First-principles data

When Sr3PbSe4 [P4/mmm, No. 123] (+1% biaxial strain in the (001) plane, other dimensions held) is calculated with HSE06, the calculated minimum vertical band gap is 1.833 eV. We ran N12 on MgRu2Ge2 [I4/mmm] and found that its lowest optical phonon frequency at Γ (imaginary shown as negative) is 132.9 1/cm. We ran PBEsol on Mg2SiTe4 [I-42m, No. 121] and found that its formation enthalpy is -0.4 eV atom⁻¹. When ZnSnSeO6 [P312, No. 149] (on the lattice of CdSnSeO6) is calculated with r2SCAN (remark: doubtful: two programs disagree under PBEsol), the long-wavelength index of refraction (isotropic average) is 2.063. We ran PBEsol on Sr2H3F [Pn-3m, No. 224] and found that its polycrystalline P-wave velocity is 4.992 km/s, its transverse sound velocity vt of the polycrystalline aggregate is 2.903 km/s and its Debye temperature from elastic constants is 379.9 K. We ran PBEsol on Zr3NbN4 [Pm-3m] and found that its mass per unit volume is 7.651 g/cm³, its mean nearest-neighbor separation is 2.255 angstrom, its length of lattice vector a is 4.510 angstrom and its average nearest-neighbor distance at the 6-coordinate Zr site is 2.255 angstrom. When IrCu5 [R32, No. 155] is calculated with PBEsol, the average volume per atom is 12 Å³/atom. In the lab, SiC (P3m1) at ambient pressure shows a volume of 10.34 Å³/atom (diffraction). We ran PBEsol on 10H-SiC [P3m1] (at 16 GPa) and found that its average volume per atom is 10 Å³/atom. We ran PBEsol on Pt5Au4 [I4/mmm, No. 139] and found that its formation enthalpy is 0.1 eV atom⁻¹. We ran r2SCAN on TlPbI3 [R-3, No. 148] and found that its lowest optical phonon frequency at Γ (imaginary shown as negative) is 20.72 1/cm. We ran r2SCAN+D3(BJ) on InGaTe3 [Cmc2_1, No. 36] and found that its length of lattice vector a is 4.232 angstrom, its unit-cell parameter b is 21.87 angstrom, its c is 6.963 angstrom, its mass per unit volume is 5.848 g/cm³, its mean nearest-neighbor separation is 2.675 angstrom and its distance from tellurium to the closest atom in its first coordination shell is 2.585 angstrom. When LaBiRuAlO6 [R3] is calculated with PBEsol, the formation enthalpy is -2.2 eV atom⁻¹. We ran PBEsol on Ru4NiPt3P4 [P-43m] and found that its G_Hill is 100.2 GPa, its E_VRH is 265.9 GPa, its C11 is 517.5 GPa, its C12 is 125.4 GPa, its C44 is 61.69 GPa and its ν (Hill average) is 0.327. We ran PET-MAD-S 1.6 (machine-learned potential) on ZrTiSi [P4/nmm, No. 129] and found that its formation enthalpy is -0.8 eV atom⁻¹. We ran PBEsol on NbW2TiC4 [Cmm2, No. 35] and found that its average volume per atom is 11 Å³/atom. We ran r2SCAN on Y3Au2 [Cmmm, No. 65] and found that its formation enthalpy is -0.7 eV atom⁻¹. When CdHOBr [P63mc] (+4.5% biaxial strain in the (0001) plane, other dimensions held) is calculated with PBEsol, the calculated minimum vertical band gap is 1.592 eV. We ran PET-OMat-S+D3(BJ) (machine-learned potential) on InAl7As5Sb3 [R3m] and found that its lowest optical phonon frequency at Γ (imaginary shown as negative) is 26.13 1/cm. We ran r2SCAN on ZnHgSe2 [Cmmm, No. 65] and found that its mean nearest-neighbour (NN) distance of zinc for a coordination number of 4 is 2.470 angstrom. When full-Heusler ScCo2Sn (+3% biaxial strain in the (001) plane) is calculated with r2SCAN, the mass per unit volume is 7.628 g/cm³, the mean nearest-neighbor separation is 2.712 angstrom, the distance from scandium to the closest atom in its first coordination shell is 2.712 angstrom, the distance from scandium to the furthest atom in its first coordination sphere is 2.712 angstrom and the strain perpendicular to the (001) plane is -2.031 %. We ran PET-OMAD-S (machine-learned potential) on HfZr3Cu2 [P4mm, No. 99] and found that its formation enthalpy is -0.1 eV atom⁻¹. We ran r2SCAN on In4BiSb3 [I4mm] (at 1 GPa) and found that its relative volume change is -3.653 %. We ran optPBE-vdW on ZnHg3Te4 [R3m, No. 160] and found that its formation enthalpy is -0.1 eV atom⁻¹. When SrRh2B2N [I4/mmm] (at 5 GPa) is calculated with r2SCAN, the relative volume change is -2.503 %.